Computed values

lithium tantalum oxide LiTaO$_3$ (P-1) by r2SCAN meta-GGA -> calculated largest gap near E$_F$ 4.789 eV, calculated electronic gap between occupied and empty levels 4.789 eV; vs experiment: LiTaO3 (R3c): band gap = 4.7 eV
Cd$_4$Hg$_3$S$_6$Se (P1), Te atom occupying a S lattice site (site 6 of 6), substituted fraction x = 1/12 by HSE06 hybrid DFT -> calculated largest gap near E$_F$ 1.051 eV, calculated electronic gap between occupied and empty levels 1.051 eV
magnesium zinc telluride MgZn$_6$Te$_7$ (R3m), Al atom occupying a Zn lattice site (site 5 of 6), substituted fraction x = 1/18 by r2SCAN meta-GGA -> calculated largest gap near E$_F$ 1.617 eV, calculated electronic gap between occupied and empty levels 0.000 eV
PbCO$_2$Cl (C2/m), P atom occupying a C lattice site, substituted fraction x = 1/8 by GW (G₀W₀@r²SCAN) (remark: doubtful: the cell's symmetry or starting geometry may have kept it from a lower structure) -> calculated largest gap near E$_F$ 2.340 eV, calculated electronic gap between occupied and empty levels 2.282 eV
LiHSe (Cc), neutral H vacancy, 72-atom cell by HSE06 hybrid DFT -> calculated largest gap near E$_F$ 2.634 eV, calculated electronic gap between occupied and empty levels 1.185 eV, net spin magnetization integrated over the cell 1 μ_B, maximum site-projected spin moment 0.569 μ_B
barium lead zirconium oxide BaPbZr$_2$O$_6$ (Cm), neutral O vacancy defect (site 3 of 4), 30 atoms per supercell by HSE06 hybrid DFT -> calculated largest gap near E$_F$ 2.237 eV, calculated electronic gap between occupied and empty levels 2.212 eV
Cu$_2$ZnSnS$_3$Se (P1), As atom occupying a S lattice site (site 2 of 3), substituted fraction x = 1/12 by r2SCAN meta-GGA -> calculated largest gap near E$_F$ 0.265 eV, calculated electronic gap between occupied and empty levels 0.000 eV
lithium niobium oxide Li$_5$NbO$_5$ (C2/c) by LC-ωPBE -> calculated largest gap near E$_F$ 10.76 eV, calculated electronic gap between occupied and empty levels 10.76 eV
BaSr$_2$AlO$_4$F (I4/mcm) by DD-r²SCANH -> calculated largest gap near E$_F$ 7.779 eV, calculated electronic gap between occupied and empty levels 7.779 eV
lanthanum yttrium lutetium oxide La$_2$Y$_2$Lu$_2$O$_9$ (P-3m1), Zr atom occupying an Y lattice site, substituted fraction x = 1/6 by r2SCAN meta-GGA -> calculated largest gap near E$_F$ 3.165 eV, calculated electronic gap between occupied and empty levels 0.660 eV
alpha-OsP4 (P21/c), Co substituting for Os, 1 in 6 by HSE06 hybrid DFT -> calculated largest gap near E$_F$ 0.592 eV, calculated electronic gap between occupied and empty levels 0.000 eV; vs experiment: undoped OsP4 (r, CdP4 type, P21/c): band gap = 0.4 eV (powder, 300 to 500 K, thermal gap, twice the resistivity activation energy, resistivity vs temperature)
Bi2Sb4Se3Te6 (P3m1), neutral Sb vacancy (site 2 of 4), 45-atom cell by DFT (PBEsol) -> calculated largest gap near E$_F$ 0.356 eV, calculated electronic gap between occupied and empty levels 0.000 eV
tetragonal SrTiO$_3$ (I4/mcm), La atom occupying a Sr lattice site, substituted fraction x = 1/8 by HSE06 hybrid DFT -> calculated largest gap near E$_F$ 3.372 eV, calculated electronic gap between occupied and empty levels 0.000 eV; vs experiment: SrTiO3 (perovskite, I4/mcm): band gap = 3.25 eV (single crystal, 8 K, time-gated photoluminescence)
Sc5In3N8 (Fmm2), neutral In-on-Sc antisite (site 2 of 4), 48-atom cell by HSE06 hybrid DFT -> calculated largest gap near E$_F$ 2.603 eV, calculated electronic gap between occupied and empty levels 2.603 eV
ordered In$_{0.375}$Ga$_{0.375}$Al$_{0.25}$P (Pm) by optB86b-vdW -> calculated largest gap near E$_F$ 0.988 eV, calculated electronic gap between occupied and empty levels 0.988 eV
lithium barium silver phosphide LiBa$_2$AgP$_2$ (P-6m2) by HSE06 hybrid DFT -> calculated largest gap near E$_F$ 1.134 eV, calculated electronic gap between occupied and empty levels 1.134 eV
Cd2HgSSe2 (P3m1), Te substituting for Se (next to 1 Cd and 3 Hg), 1 in 8 by HSE06 hybrid DFT -> calculated largest gap near E$_F$ 0.750 eV, calculated electronic gap between occupied and empty levels 0.750 eV
In7P6As (Imm2), Ge substituting for In (site 3 of 4), 1 in 14 by HSE06 hybrid DFT -> calculated largest gap near E$_F$ 0.894 eV, calculated electronic gap between occupied and empty levels 0.000 eV
Cd2Sn2As3Sb (C2), neutral Sn vacancy, 32-atom cell by HSE06 hybrid DFT -> calculated largest gap near E$_F$ 0.348 eV, calculated electronic gap between occupied and empty levels 0.348 eV
Ag$_2$ZnSiTe$_4$ (I-42m), Sb atom occupying a Si lattice site, substituted fraction x = 1/5 by HSE06 hybrid DFT (remark: doubtful) -> calculated largest gap near E$_F$ 0.592 eV, net spin magnetization integrated over the cell 1 μ_B
zinc tin selenide Zn$_2$SnSe$_4$ (I-4), vanadium atom occupying a Sn lattice site, substituted fraction x = 1/5 by B3LYP -> calculated largest gap near E$_F$ 1.926 eV, calculated electronic gap between occupied and empty levels 1.926 eV, net spin magnetization integrated over the cell 1 μ_B, maximum site-projected spin moment 1.098 μ_B
Sr$_4$FeSbO$_8$ (Cmmm), As atom occupying an O lattice site (next to 1 Fe), substituted fraction x = 1/16 by evGW@r²SCAN (remark: not the ground state) -> calculated largest gap near E$_F$ 2.424 eV, calculated electronic gap between occupied and empty levels 2.424 eV
ordered Sc$_{0.75}$Ga$_{0.25}$N (C2/m), neutral Ga vacancy defect, 32 atoms per supercell by HSE06 hybrid DFT (remark: doubtful: the moment doesn't fit the electron count, so bands are partly filled on this k-mesh) -> calculated largest gap near E$_F$ 1.310 eV, calculated electronic gap between occupied and empty levels 0.000 eV, net spin magnetization integrated over the cell 2.25 μ_B, maximum site-projected spin moment 0.352 μ_B
Ba$_2$Ag$_2$S$_2$Se (P-1) by M08-SO -> calculated largest gap near E$_F$ 3.777 eV, calculated electronic gap between occupied and empty levels 3.777 eV